First-principles data

With HSE06+D3(BJ), we obtain for Al2SeS (P21/m) (on the lattice of Ga2SeS) a theoretical smallest direct gap of 2.664 eV and a hole mass (harmonic mean over directions) of 0.542 m_e.
Calculations on NaBaHgBi (F-43m) (+1.5% biaxial strain in the (111) plane) with QSGW yield a theoretical smallest direct gap of 1.274 eV.
Calculations on CsKMgPb (Ama2) with SCAN (remark: doubtful: the gap is so narrow that the bands may be crossed or inverted) yield a theoretical smallest direct gap of 0.253 eV.
Calculations on monoclinic fergusonite lutetium orthoniobate (uniaxial strain ∥ [010]: +2%, transverse dimensions constant) with HSE12s+SOC yield a theoretical smallest direct gap of 5.736 eV, a hole mass (harmonic mean over directions) of 1.684 m_e, an energy relative to the unstrained cell of 3.518 meV/atom and a uniaxial stress, positive in tension of 4.666 GPa.
With optB88-vdW, we obtain for PtHf₃S₂Se₆ (P2/m, #10) a theoretical smallest direct gap of 0.383 eV.
Calculations on TiAgLaO₄ (P4/nmm, #129) (pressure: 9 GPa) with DFT-HSE06 yield a theoretical smallest direct gap of 3.947 eV.
Calculations on ordered MgGeP₀.₅Sb₁.₅ (C2, #5) with HSEsol yield a theoretical smallest direct gap of 1.123 eV.
With DFT-PBEsol, we obtain for ordered PbCdSe₀.₅Te₀.₇₅S₀.₇₅ (Pm, #6) (remark: doubtful: the cells may differ in a second way, such as a distortion that only some of them made, so their differences needn't come from the stated change) a theoretical smallest direct gap of 0.760 eV.
Calculations on Ga3Al2P4Sb (Imm2) with MN15 yield a theoretical smallest direct gap of 2.913 eV.
With DFT-HSE06, we obtain for CuAuF₆ (R3̄, #148) (remark: doubtful) a theoretical smallest direct gap of 0.632 eV.
Calculations on Cu₃KRb₂Sb₂ (R3̄m, #166) with vdW-DF3-opt2 yield a theoretical smallest direct gap of 1.247 eV.
Calculations on r-BN (R3m) (at 1.5 GPa) with DFT-HSE06 yield a theoretical smallest direct gap of 6.139 eV. As measured, BN (hexagonal (layered), P63/mmc) has a smallest direct gap of 6.42 eV (film, 300 K, photocurrent excitation spectroscopy).
Calculations on bismuth disulfide (C2/m, #12) (pressure: 4 GPa) with DFT-PBEsol yield a theoretical smallest direct gap of 1.081 eV.
With DFT (LDA), we obtain for Cd5MgSe4Te2 (P3m1) (remark: doubtful: the gap is so narrow that the bands may be crossed or inverted) a theoretical smallest direct gap of 0.073 eV.
With DFT-HSE06, we obtain for AlLiRb₂H₆ (Fm3̄m, #225) a theoretical smallest direct gap of 3.790 eV and a hole mass (harmonic mean over directions) of 0.654 m_e.
With DFT-r2SCAN, we obtain for ZnCdHgSe₃ (Imm2, #44) a theoretical smallest direct gap of 0.565 eV.
Calculations on orthorhombic AgCNS (Pnnm, #58) (under biaxial strain of +3% in the (001) plane) with DFT-HSE06 yield a theoretical smallest direct gap of 3.485 eV.
Calculations on ordered Ga₀.₁₂₅Al₀.₈₇₅Sb₀.₂₅As₀.₇₅ (Pm, #6) with DD-r2SCANH yield a theoretical smallest direct gap of 1.557 eV.
Calculations on BiSn₂LaO₆ (R3̄, #148) (uniaxial [112̄0] strain of +0.5%) with HSE06@PBE yield a theoretical smallest direct gap of 2.383 eV.
With vdW-DF2, we obtain for TlCs₂Br₃ (Immm, #71) a theoretical smallest direct gap of 3.602 eV.
Calculations on ordered Mg₀.₁₂₅Zn₀.₈₇₅Te (I4̄2m, #121) with DFT-r2SCAN yield a theoretical smallest direct gap of 1.886 eV.
Calculations on C₈H₅ClAs₄ (P1̄, #2) with DFT (LDA) yield a theoretical smallest direct gap of 1.535 eV.
Calculations on AuRbF₆ (R3̄, #148) with evGW0@r2SCAN yield a theoretical smallest direct gap of 7.524 eV.
With GW (G0W0 from r2SCAN), we obtain for Cs4KCuO2Se (P4/mmm) a theoretical smallest direct gap of 1.938 eV.
Calculations on LaAlSiO (P63mc) (at 7.5 GPa) with vdW-DF-C09 yield a theoretical smallest direct gap of 0.982 eV.
Calculations on K2HfHF5 (Amm2) (at 4 GPa) with DFT-HSE06 yield a theoretical smallest direct gap of 6.947 eV and a median energy of the optical transitions of 14.54 eV.
With LAK, we obtain for HfGeSi₂O₈ (I4̄m2, #119) a theoretical smallest direct gap of 2.251 eV.
With GW (G0W0 from r2SCAN), we obtain for MgC2 (P42/mnm) (-0.75% biaxial strain in the (110) plane) a theoretical smallest direct gap of 4.960 eV.
With DD-RSH-CAM, we obtain for monoclinic Cu₂SiS₃ (under +1.8% shear between [100] and [010]) a theoretical smallest direct gap of 3.021 eV. Measurements on unstrained Cu2SiS3 (Cc) find a band gap of 2.56 eV (powder).
With r2SCAN+rVV10, we obtain for AlB5N5P (P-6m2) a theoretical smallest direct gap of 1.090 eV.
With DFT-HSE06, we obtain for ordered Rb₀.₈Cs₀.₂I (Immm, #71) a theoretical smallest direct gap of 4.923 eV.
With DFT-HSE06, we obtain for GaTl₂Cs₃O₆ (C2/m, #12) (under biaxial strain of -0.75% in the (010) plane) a theoretical smallest direct gap of 2.613 eV, an energy relative to the unstrained cell of 0.728 meV/atom and a mean in-plane stress, positive in tension of -0.827 GPa.